Simulation summary

When unstrained YB2 (AlB2 type, P6/mmm) is measured, a = 3.304, c = 3.846 Å and the density is 5.05 g/cm³ (calculated from the unit cell).
Task: estimate the DFT-PBEsol result for AlB2-type YB2 in P6/mmm (+1.5% biaxial strain in the (10-10) plane).
Answer: lattice constant c 3.878 Å, volumetric mass density 5.046 g/cm³, mean nearest-neighbour (NN) spacing 2.149 Å, shortest B nearest-neighbour distance 1.871 Å, distance from boron to the furthest atom in its first coordination sphere 1.915 Å and strain component in the direction normal to (101̄0) -0.510 %

Experimentally, LiPF6 (R-3) has a = 4.932, c = 12.658 Å (single crystal, single-crystal XRD) and a density of 2.84 g/cm³.
Task: estimate the DFT-PBEsol result for LiPF₆ in R3̄, No. 148.
Answer: lattice constant c 12.67 Å, volumetric mass density 2.853 g/cm³ and mean nearest-neighbour (NN) spacing 1.677 Å

Measurements on unstrained CaCuO2 (tetragonal, P4/mmm) find a = 3.85, c = 3.16 Å.
Task: estimate the DFT-PBEsol result for infinite-layer CaCuO₂ ((100) in-plane biaxial strain of +2%).
Answer: lattice constant c 3.211 Å, volumetric mass density 4.773 g/cm³, mean nearest-neighbour (NN) spacing 2.049 Å, shortest O nearest-neighbour distance 1.887 Å, distance from oxygen to the furthest atom in its first coordination sphere 1.947 Å and strain component in the direction normal to (100) -1.148 %

In experiments on BaO2 (C11, tetragonal, I4/mmm) at ambient pressure, a = 3.816, c = 6.851 Å.
Q: What does DFT-PBEsol give for tetragonal BaO2 in I4/mmm (at 7.5 GPa) (remark: doubtful)?
A: The lattice constant c is 6.569 Å.

Measurements on unstrained Si (α) find a density of 2.33 g/cm³ (298 K). Measurements on unstrained Si (δ-Si, α-La type, P63/mmc) find a = 3.8, c = 6.28 Å (decompressed from β-Si).
Task: estimate the DFT (r2SCAN) result for hexagonal diamond Si in P6₃/mmc, No. 194 ((101̄0) in-plane biaxial strain of -1.5%).
Answer: lattice constant c 6.241 Å, volumetric mass density 2.373 g/cm³, mean nearest-neighbour (NN) spacing 2.331 Å, shortest Si nearest-neighbour distance 2.331 Å, distance from silicon to the furthest atom in its first coordination sphere 2.345 Å and strain component in the direction normal to (101̄0) 0.698 %

In the lab, unstrained RbN3 (tetragonal, I4/mcm) shows a density of 2.79 g/cm³ (298 K).
Task: estimate the DFT (r2SCAN) result for RbN₃ in P4/mmm, No. 123 ((100) in-plane biaxial strain of +3%).
Answer: lattice constant c 5.740 Å, volumetric mass density 2.601 g/cm³, mean nearest-neighbour (NN) spacing 1.676 Å, shortest N nearest-neighbour distance 1.183 Å and distance from nitrogen to the furthest atom in its first coordination sphere 1.183 Å

As measured, unstrained YSeH (P-6m2) has c = 3.888 Å.
Q: What does DFT-PBEsol give for YSeH in P6̄m2, No. 187 (uniaxial strain ε = +0.8% along [112̄0])?
A: The lattice constant c is 3.846 Å, the volumetric mass density is 5.819 g/cm³, the mean nearest-neighbour (NN) spacing is 2.428 Å, the shortest Se nearest-neighbour distance is 2.907 Å, the distance from selenium to the furthest atom in its first coordination sphere is 2.925 Å and the mean ε_trans is -0.158 %.

Task: estimate the DFT-PBEsol result for BaAlSiH in Cm, No. 8.
Answer: lattice constant c 5.071 Å, volumetric mass density 3.955 g/cm³ and average distance from Al to the nearest atom 1.747 Å

Experiment gives unstrained CdBr2 (C19, R-3m) a density of 5.192 g/cm³. Experiment gives unstrained CdBr2 (CdCl2 type, R-3m) c = 18.67 Å.
Q: What does PBE+D3(BJ) give for CdCl2-type CdBr₂ (uniaxial strain ε = +4.5% along [112̄0])?
A: The lattice constant c is 18.62 Å, the volumetric mass density is 5.106 g/cm³, the mean nearest-neighbour (NN) spacing is 2.759 Å, the shortest Br nearest-neighbour distance is 2.759 Å, the distance from bromine to the furthest atom in its first coordination sphere is 2.838 Å and the mean ε_trans is -1.401 %.

Experimentally, Li (R-3m) has a = 3.101, c = 22.765 Å (9-layer polytype, polycrystal, 20 K, neutron powder diffraction by Berliner et al.). Experimentally, Li (Im-3m) has a density of 0.534 g/cm³ (at STP).
Q: What does DFT (r2SCAN) give for Sm-type Li?
A: The lattice constant c is 22.93 Å, the volumetric mass density is 0.549 g/cm³ and the distance from lithium to the furthest atom in its first coordination sphere is 3.109 Å.

Experiment gives unstrained ScB2 (AlB2 type, P6/mmm) a density of 3.642 g/cm³. Experiment gives unstrained ScB2 (hexagonal, P6/mmm) a = 3.146, c = 3.518 Å.
Q: What does DFT-PBEsol give for AlB2-type ScB₂ ((101̄0) in-plane biaxial strain of +0.8%)?
A: The lattice constant c is 3.511 Å, the volumetric mass density is 3.697 g/cm³, the mean nearest-neighbour (NN) spacing is 2.039 Å, the shortest B nearest-neighbour distance is 1.801 Å, the distance from boron to the furthest atom in its first coordination sphere is 1.815 Å and the strain component in the direction normal to (101̄0) is -0.187 %.

As measured, RbO3Cl (R3m) has a = 6.089, c = 8.174 Å.
Q: What does DFT (r2SCAN) give for RbO3Cl in R3m (remark: doubtful: two programs disagree under PBEsol)?
A: The lattice constant c is 8.057 Å.